Calculated properties

crystal	space group	system	method	remark	result	experiment
C15 NaPt2	Fd-3m, cubic	-	GGA-PBE	doubtful	D(E) averaged from about 0.2 eV below to about 0.2 eV above E_F 0.406 states/eV per atom	-
B1 silver bromide	-	(111) plane strained biaxially by -0.5%	GFN1-xTB (tight binding)	doubtful	direction-averaged hole mass m_h (harmonic mean) 0.689 m0	unstrained AgBr (Fm-3m): hole mass = 1.11 m_e (weighted average)
Sr2PbTi3O9	P4/mmm, tetragonal	under 8 GPa	r²SCAN	-	electron band mass 0.63 m0	-
rock-salt YBi	Fm-3m	-	GGA-PBE	-	a 6.327 Å; mass density 7.812 g/cm^3; mean distance to the closest neighbouring atom 3.164 Å	a = 6.256 Å (NaCl type)
ordered In0.75Al0.25Bi	P3m1, trigonal	-	GGA-PBEsol	-	mean atomic volume 36.4 A^3/atom	-
ordered Mg0.5Zn0.5O	P3m1, trigonal	(0001) plane strained biaxially by +2.4%	GW (G0W0@PBE)	-	computed energy gap 3.33 eV	Mg0.5Zn0.5O (alloy): band gap = 4.5 eV (film, metastable solid solution)
ordered Ta0.5Nb0.5C	P4/mmm, tetragonal	-	TPSS	-	D(E) averaged from about 0.2 eV below to about 0.2 eV above E_F 0.333 states/eV per atom	-
TiNbMoSi6	P2, monoclinic	(001) plane strained biaxially by -1.2%	PET-OMAD-S (machine-learned potential)	-	strain energy 5.035 meV/atom; direction-averaged in-plane stress σ_ip (positive for tension) -4.981 GPa	-
Nb3MoN4	Pmm2	+3% uniaxial strain along [010]	r²SCAN	-	longest N bond length in the first coordination shell 2.257 Å; mean ε_trans -0.583 %	-
ordered As2S2Te0.5Se0.5	Imm2, orthorhombic	-	r²SCAN+D3(BJ)	-	a 6.295 Å; cell length b 6.362 Å; unit cell dimension c 14.11 Å; mass density 3.729 g/cm^3; mean distance to the closest neighbouring atom 2.331 Å; min. As–1NN distance 2.260 Å	-
3C-silicon carbide	-	ε_[110] = +2%, uniaxial	LDA (VWN)	-	electron band mass 0.30 m0	unstrained SiC (3C, F-43m): electron mass = 0.32 m_e (conductivity)
CsCl-type RuGa	-	-	revPBE	-	D(E) averaged from about 0.2 eV below to about 0.2 eV above E_F 0.973 states/eV per atom; average Fermi velocity 4.468 10⁵ m/s; Voigt–Reuss–Hill shear modulus 83.94 GPa; Hill-averaged Young's modulus 217.9 GPa; elastic tensor component C11 265.8 GPa; elastic tensor component C12 136.4 GPa	-
In2PBr	-	isolated sheet	PBE+D3(BJ)	-	computed energy gap 0.27 eV	-
MnFe4Co2	Fmm2, orthorhombic	-	LDA	doubtful: it includes the strain energy of another functional's geometry	enthalpy of formation 0.11 eV per atom	-
HfTi3O8	Cmmm	-1.5% biaxial strain in the (100) plane	PBE+U	-	direction-averaged hole mass m_h (harmonic mean) 2.162 m0	-
LaTi2SbO6	Cm, monoclinic	under 8 GPa	SevenNet-l3i5 (machine-learned potential)	-	mean atomic volume 12.1 A^3/atom	-
GaAlO3	R32, rhombohedral	(0001) plane strained biaxially by +1.5%	PET-OMAD-S (machine-learned potential)	-	mean atomic volume 9.3 A^3/atom	-
Zr3CN	R3c, rhombohedral	-	PET-OMAD-S (machine-learned potential)	-	mean atomic volume 14.5 A^3/atom	-
Ti2CN	P4/mmm, tetragonal	(001) plane strained biaxially by +3%, remaining dimensions unchanged	GGA-PBEsol	-	computed energy gap 0.00 eV	-
Lu2MnS4 thiospinel	-	-	GGA-PBEsol	-	total magnetic moment per atom 0.71 μB/atom	-
Ni3GeSi2	Pmm2, orthorhombic	(001) plane strained biaxially by -1%	GGA-PBE	-	mean atomic volume 12.1 A^3/atom	-
anatase-type tin dioxide	-	-	LDA (VWN)	-	computed energy gap 1.43 eV	SnO2 (tetragonal, P42/mnm): band gap = 3.6 eV
ordered In0.5Ga0.5As0.5Sb0.5	Pmm2, orthorhombic	-	GGA-PBE	-	a 4.360 Å; cell length b 4.393 Å; unit cell dimension c 6.232 Å; mass density 5.303 g/cm^3; mean distance to the closest neighbouring atom 2.627 Å	-
ordered KTa0.5Nb0.5O3	Pm, monoclinic	-	r²SCAN	doubtful: it includes the strain energy of another functional's geometry	enthalpy of formation -2.82 eV per atom	-
PbZnSe2	P3m1, trigonal	under 2 GPa	r²SCAN	-	direction-averaged hole mass m_h (harmonic mean) 0.438 m0	-
LiCaHgAl	F-43m, cubic	-	GGA-PBEsol	-	mass density 5.837 g/cm^3; mean distance to the closest neighbouring atom 2.938 Å; a 6.786 Å; avg. NN distance at the Hg site (8 neighbors) 2.938 Å	-
Cd3SSe2	I-4m2, tetragonal	-	GGA-PBEsol	-	bulk modulus K 55 GPa	-
GaAl2N3	Cm, monoclinic	Cm chemical order, 39% hetero-pairs	GGA-PBEsol	doubtful: it includes the strain energy of another functional's geometry	ΔE relative to the Cm ordered structure (44% unlike pairs) -0.315 meV/atom	-
GeSb2Se4	-	isolated sheet, in-plane ε_xx = ε_yy = +3.6%	rev-vdW-DF2	-	mean distance to the closest neighbouring atom 2.818 Å; separation of the outermost nuclei along the surface normal 10.15 Å; min. Se–1NN distance 2.682 Å; longest Se bond length in the first coordination shell 3.033 Å	-
2H-silicon	-	-	GFN1-xTB (tight binding)	-	mean atomic volume 22.0 A^3/atom	Si (Fd-3m): volume = 20.02 Å³/atom (300 K, diffraction)
Sr2TiRuO6	P4/mmm, tetragonal	(001) plane strained biaxially by +3%	GGA-PBE	-	D(E) averaged from about 0.2 eV below to about 0.2 eV above E_F 0.341 states/eV per atom; strain energy 21.81 meV/atom; direction-averaged in-plane stress σ_ip (positive for tension) 9.026 GPa	-
MnO	R-3m	-	PBEsol+U	-	largest local magnetic moment (spin contribution) 4.506 μB	ordered moment = 4.7 μB (NaCl type, rhombohedrally distorted, for Mn)